{"formula": "O3SrZr", "sg": "#62", "xc": "DFT (PBEsol)", "elastic Debye temperature [K]": 550.4}
{"formula": "BiCl2N2Sb", "sg": "#65", "xc": "RPBE", "formation energy [eV/atom]": 0.39}
{"formula": "In5GaP5Sb", "sg": "P3m1", "xc": "PET-MAD-S 1.6 (machine-learned potential)", "elastic constant C44 [GPa]": 24.24, "Poisson's ratio (Hill average)": 0.299, "Vickers hardness (empirical estimate) [GPa]": 4.316, "longitudinal speed of sound in a polycrystal [km/s]": 4.524, "transverse speed of sound in a polycrystal [km/s]": 2.422, "elastic Debye temperature [K]": 271.4}
{"formula": "SnCdO2", "sg": "Cm", "case": "Cm order with 33% unlike pairs", "xc": "PBE+D3(BJ)", "computed band gap [eV]": 0.00}
{"formula": "cubic GeTe", "sg": "#225", "xc": "PET-OMat-S (machine-learned potential)", "bulk modulus [GPa]": 36, "lab value": "GeTe (R3m): bulk modulus = 49.9 GPa"}
{"formula": "Sb", "sg": "#229", "xc": "AM05", "volume [Å³/atom]": 25.8, "lab value": "Sb (R-3m): volume = 30.20 Å³/atom (diffraction)"}
{"formula": "OSn", "case": "two-dimensional crystal, uniaxially strained in-plane by +1.5%, normal to a shortest lattice vector", "xc": "DFT (PBE)", "ionization energy [eV]": 5.33}
{"formula": "cubic O2Zr", "sg": "#225", "case": "at p = 9 GPa", "xc": "GW (G0W0 from PBE)", "computed smallest direct gap [eV]": 5.252, "lab value": "O2Zr (monoclinic, P21/c) at ambient pressure: smallest direct gap = 5.3 eV (electron energy loss spectroscopy)"}
{"formula": "Pb2S2SeZn", "sg": "#119", "xc": "PET-OMAD-S (machine-learned potential)", "lowest optical phonon at the zone centre (negative if imaginary) [cm⁻¹]": -38.10}
{"formula": "Br2Sn", "sg": "#164", "xc": "LAK", "computed smallest direct gap [eV]": 2.436, "lab value": "Br2Sn (Pnma): band gap = 3.4 eV (powder, 300 K, diffuse reflectance)"}
{"formula": "AlGa3O6", "sg": "#8", "case": "uniaxially strained by -2% along [010]", "xc": "GFN1-xTB (tight binding)", "energy relative to the unstrained cell [meV/atom]": 2.554, "uniaxial stress, positive in tension [GPa]": -3.764}
{"formula": "Al2La3O9Ru", "sg": "#123", "xc": "MACE-MPA-0 (machine-learned potential)", "volume [Å³/atom]": 11.6}
{"formula": "OPTe2Y2", "sg": "#164", "xc": "MACE-MPA-0 (machine-learned potential)", "volume [Å³/atom]": 21.7}
{"formula": "Mo2S8SnV", "sg": "#187", "xc": "PBE+D3(BJ)", "density [g/cm³]": 4.703, "mean distance to the nearest neighbour [Å]": 2.436, "lattice constant a [Å]": 3.263, "lattice constant c [Å]": 23.67, "mean distance from the Sn site to its 6 nearest neighbours [Å]": 2.516}
{"formula": "CrF6FeNa2", "sg": "#12", "case": "-3% equibiaxial strain in (001), other strain components zero", "xc": "DFT (PBE)", "spin polarisation near the Fermi level [%]": -10.05, "largest spin moment on one atom [μB]": 3.266, "energy relative to the unstrained cell [meV/atom]": 9.473, "mean in-plane stress, positive in tension [GPa]": -4.271}
{"formula": "Ge4SeSn4Te7", "sg": "#8", "xc": "DFT (PBEsol)", "remark": "doubtful: the gap is so narrow that the bands may be inverted", "hole mass (harmonic mean over directions) [m_e]": 0.093}
{"formula": "hexagonal Gd2O3", "case": "+2% (0001) biaxial strain", "xc": "WC+U", "largest spin moment on one atom [μB]": 6.996}
{"formula": "MgZnO2", "sg": "Cm", "case": "+2.4% uniaxial strain along [010]", "xc": "DFT (PBE)", "mean electron effective mass [m_e]": 0.26}
{"formula": "Y4Ti3SnO14", "sg": "R-3m", "case": "+1.5% shear strain between [1-100] and [11-20]", "xc": "DFT (PBEsol)", "remark": "doubtful", "hole mass (harmonic mean over directions) [m_e]": 0.809}
{"formula": "HfNiPb5", "sg": "#123", "xc": "DFT (PBE)", "density of states within about 0.2 eV of the Fermi level [states/eV per atom]": 0.661}
{"formula": "Au2O4Sr", "sg": "#88", "xc": "PW91", "mean electron effective mass [m_e]": 2.33}
{"formula": "PtSi2Zr", "sg": "#26", "case": "uniaxially strained by +1% along [010]", "xc": "PET-OMAD-S (machine-learned potential)", "volume [Å³/atom]": 16.3}
{"formula": "Mo2Se3Te", "sg": "#156", "case": "+1.5% equibiaxial strain in (0001), other strain components zero", "xc": "DFT-LDA", "hole mass (harmonic mean over directions) [m_e]": 1.045, "energy relative to the unstrained cell [meV/atom]": 5.888, "mean in-plane stress, positive in tension [GPa]": 3.154}
{"formula": "ZrSnS3Te", "sg": "P3m1", "case": "-1.5% biaxial strain in the (0001) plane", "xc": "PBE+D3(BJ)", "lattice constant a [Å]": 3.664, "lattice constant c [Å]": 24.42, "density [g/cm³]": 5.074, "mean distance to the nearest neighbour [Å]": 2.625, "shortest distance from Te to its first shell of neighbours [Å]": 2.909, "longest distance from Te to its first shell of neighbours [Å]": 2.940}